We ran HISS on copper-site cadmium in CuCoF$_6$ (C2/m, #12) (1 in 4) (remark: doubtful: the run may have ended in a false, metastable or unconverged electronic or spin state) and found that its theoretical widest DOS gap near the Fermi level E$_F$ is 1.641 eV, its theoretical energy separation between the highest filled and lowest empty states is 0.079 eV and its net magnetic moment of the simulation cell (spin only) is 17 μ_B.
When boron-site silicon in HZn$_2$BO$_4$ (P2$_1$, #4) (25% Si) is calculated with DFT-PBEsol, the theoretical widest DOS gap near the Fermi level E$_F$ is 1.657 eV and the theoretical energy separation between the highest filled and lowest empty states is 0.422 eV. Experimentally, undoped HZn2BO4 (P21) has a band gap of 5.33 eV (powder, 295 K, diffuse reflectance).
We ran HSE06+D3(BJ) on a neutral mercury vacancy defect in mercuric oxide (HgO) (C2/c, #15) (36-atom cell) and found that its theoretical widest DOS gap near the Fermi level E$_F$ is 1.841 eV and its theoretical energy separation between the highest filled and lowest empty states is 1.841 eV. Experimentally, undoped HgO (Pnma) has a band gap of 2.2 eV (at an unstated temperature).
We ran DFT-HSE06 on aluminum-site zinc (next to 4 P) in ordered In$_{0.25}$Al$_{0.75}$P$_{0.75}$Sb$_{0.25}$ (R3m, #160) (1 in 12) (remark: doubtful) and found that its theoretical widest DOS gap near the Fermi level E$_F$ is 1.086 eV, its net magnetic moment of the simulation cell (spin only) is 0.000 μ_B and its largest single-site spin moment (m$_{max}$) is 0.000 μ_B.
When aluminum-site germanium (site 3 of 3) in Al$_3$Ga$_4$P$_4$As$_3$ (Cm, #8) (1 in 9) is calculated with optB88-vdW, the theoretical widest DOS gap near the Fermi level E$_F$ is 1.316 eV and the theoretical energy separation between the highest filled and lowest empty states is 0.000 eV.
When Ge substituting for Sn in HfSnPtS6 (P3m1) (1 in 4) is calculated with r2SCANh, the theoretical widest DOS gap near the Fermi level E$_F$ is 1.447 eV and the theoretical energy separation between the highest filled and lowest empty states is 1.447 eV.
We ran DFT-HSE06 on sodium-site magnesium in sodium monouranate (Na$_2$UO$_4$) (Pbam, #55) (1 in 8) and found that its theoretical widest DOS gap near the Fermi level E$_F$ is 2.307 eV, its theoretical energy separation between the highest filled and lowest empty states is 0.088 eV, its net magnetic moment of the simulation cell (spin only) is 1 μ_B and its largest single-site spin moment (m$_{max}$) is 0.395 μ_B.
When AuCs$_2$H$_5$ (I4mm, #107) is calculated with TASK (remark: doubtful), the theoretical widest DOS gap near the Fermi level E$_F$ is 2.583 eV.
When a neutral O vacancy (next to 1 Hf, 1 Ti and 1 Zr) in HfZr2TiO8 (C2/m) (36-atom cell) is calculated with DFT-HSE06, the theoretical widest DOS gap near the Fermi level E$_F$ is 3.126 eV and the theoretical energy separation between the highest filled and lowest empty states is 1.067 eV.
We ran DFT-HSE06 on silicon-site tin in Lu$_2$GeSiO$_7$ (Cm, #8) (1 in 4) and found that its theoretical widest DOS gap near the Fermi level E$_F$ is 5.684 eV and its theoretical energy separation between the highest filled and lowest empty states is 5.684 eV.
When TaRbP$_2$O$_8$ (C2/m, #12) is calculated with DFT-HSE06, the theoretical widest DOS gap near the Fermi level E$_F$ is 5.103 eV and the theoretical energy separation between the highest filled and lowest empty states is 5.103 eV.
When sulfur-site selenium in a sheet of YSI (1 in 12) is calculated with DFT-HSE06, the theoretical widest DOS gap near the Fermi level E$_F$ is 3.765 eV and the theoretical energy separation between the highest filled and lowest empty states is 3.765 eV.
We ran DFT-HSE06 on germanium-site scandium in GeBi$_2$Te$_4$ (R$\bar{3}$m, #166) (1 in 4) and found that its theoretical widest DOS gap near the Fermi level E$_F$ is 1.119 eV and its theoretical energy separation between the highest filled and lowest empty states is 0.000 eV. In experiments on undoped GeBi2Te4 (R-3m), the band gap is 0.2 eV (0 K).
When ordered CuIn$_{0.5}$Al$_{0.5}$O$_2$ (Pmma, #51) is calculated with DFT-PBEsol, the theoretical widest DOS gap near the Fermi level E$_F$ is 0.918 eV and the theoretical energy separation between the highest filled and lowest empty states is 0.918 eV.
We ran DFT-HSE06 on ferroelectric lithium niobate and found that its theoretical widest DOS gap near the Fermi level E$_F$ is 5.127 eV and its theoretical energy separation between the highest filled and lowest empty states is 5.127 eV. As measured, it has a band gap of 4.0 eV (approximate value).
When vanadium-site tellurium in calcium metavanadate (CaV$_2$O$_6$) (C2/m, #12) (25% Te) is calculated with DFT-HSE06, the theoretical widest DOS gap near the Fermi level E$_F$ is 2.539 eV, the theoretical energy separation between the highest filled and lowest empty states is 1.122 eV, the net magnetic moment of the simulation cell (spin only) is 1 μ_B and the largest single-site spin moment (m$_{max}$) is 0.213 μ_B.
When Be substituting for Cd in chalcopyrite CdGeP2 (I-42d) (1 in 8) is calculated with DFT-r2SCAN, the theoretical widest DOS gap near the Fermi level E$_F$ is 1.151 eV and the theoretical energy separation between the highest filled and lowest empty states is 1.151 eV. When undoped CdGeP2 (chalcopyrite, I-42d) is measured, the band gap is 1.8 eV (298 K).
When ZnSrC$_2$N$_4$ (P2$_1$/m, #11) is calculated with DFT (LDA), the theoretical widest DOS gap near the Fermi level E$_F$ is 2.900 eV and the theoretical energy separation between the highest filled and lowest empty states is 2.900 eV.
When silicon-site aluminum in Sr$_3$Fe$_3$Si$_2$NbO$_{14}$ (P321, #150) (1 in 6) is calculated with BEEF-vdW (remark: not the ground state), the theoretical widest DOS gap near the Fermi level E$_F$ is 0.731 eV and the theoretical energy separation between the highest filled and lowest empty states is 0.000 eV.
We ran r2SCAN+rVV10 on a neutral Pb-on-Ga antisite (site 1 of 2) in Ga2PbBr6 (R3) (36-atom cell) and found that its theoretical widest DOS gap near the Fermi level E$_F$ is 1.100 eV and its theoretical energy separation between the highest filled and lowest empty states is 1.100 eV.
We ran B3LYP on Te substituting for Se (site 2 of 5) in Cd4Zn4S3Se5 (P3m1) (1 in 15) and found that its theoretical widest DOS gap near the Fermi level E$_F$ is 1.761 eV and its theoretical energy separation between the highest filled and lowest empty states is 1.761 eV.
When PtSn$_3$S$_7$Se (Cm, #8) is calculated with DFT-HSE06, the theoretical widest DOS gap near the Fermi level E$_F$ is 1.692 eV and the theoretical energy separation between the highest filled and lowest empty states is 1.692 eV.
We ran DFT-HSE06 on a neutral silver antisite on the antimony site in silver antimonate (AgSbO$_3$) (C2/m, #12) (30-atom cell) and found that its theoretical widest DOS gap near the Fermi level E$_F$ is 1.090 eV and its theoretical energy separation between the highest filled and lowest empty states is 1.090 eV. In experiments on undoped AgSbO3 (phase not stated), the band gap is 2.58 eV.
When TlLiSe$_2$ (I$\bar{4}$2d, #122) is calculated with TPSS, the theoretical widest DOS gap near the Fermi level E$_F$ is 1.003 eV and the theoretical energy separation between the highest filled and lowest empty states is 1.003 eV.
When a neutral fluorine interstitial defect in AgCaAsO$_4$ (I$\bar{4}$, #82) (28-atom cell) is calculated with HSE12, the theoretical widest DOS gap near the Fermi level E$_F$ is 2.202 eV, the theoretical energy separation between the highest filled and lowest empty states is 1.900 eV, the net magnetic moment of the simulation cell (spin only) is 1 μ_B and the largest single-site spin moment (m$_{max}$) is 0.529 μ_B.
We ran DFT-HSE06 on ordered In$_{0.75}$Al$_{0.25}$P$_{0.25}$As$_{0.75}$ (Pmm2, #25) and found that its theoretical widest DOS gap near the Fermi level E$_F$ is 1.034 eV and its theoretical energy separation between the highest filled and lowest empty states is 1.034 eV.
When sulfur-site carbon in platinum(II) sulfide (PtS) (P4$_2$/mmc, #131) (1 in 16) is calculated with DFT-HSE06, the theoretical widest DOS gap near the Fermi level E$_F$ is 0.855 eV and the theoretical energy separation between the highest filled and lowest empty states is 0.000 eV. Measurements on undoped PtS (P42/mmc) find an optical gap of 0.8 eV (298 K).
When a neutral potassium vacancy defect (site 2 of 2) in RuK$_4$N$_6$O$_{12}$ (R$\bar{3}$, #148) (46-atom cell) is calculated with r2SCAN+D3(BJ) (remark: doubtful: the run may have ended in a false, metastable or unconverged electronic or spin state), the theoretical widest DOS gap near the Fermi level E$_F$ is 2.624 eV and the theoretical energy separation between the highest filled and lowest empty states is 0.000 eV.
When tin-site selenium in ilmenite-type calcium stannate (1 in 6) is calculated with DFT-HSE06, the theoretical widest DOS gap near the Fermi level E$_F$ is 3.636 eV and the theoretical energy separation between the highest filled and lowest empty states is 3.636 eV. As measured, undoped CaSnO3 (R-3) has a band gap of 4.4 eV (powder, optical absorption).
We ran DFT-PBEsol on a neutral copper interstitial defect in ordered Mg$_{0.75}$Zn$_{0.25}$O (Imm2, #44) (32-atom cell) and found that its theoretical widest DOS gap near the Fermi level E$_F$ is 1.158 eV and its theoretical energy separation between the highest filled and lowest empty states is 0.000 eV.
When GaIn$_6$N$_7$ (R$\bar{3}$, #148) is calculated with r2SCAN+D3(BJ)-ATM, the theoretical widest DOS gap near the Fermi level E$_F$ is 0.615 eV and the theoretical energy separation between the highest filled and lowest empty states is 0.615 eV.
When HfGe$_2$SiO$_8$ (C2/m, #12) is calculated with r2SCAN50, the theoretical widest DOS gap near the Fermi level E$_F$ is 8.130 eV and the theoretical energy separation between the highest filled and lowest empty states is 8.130 eV.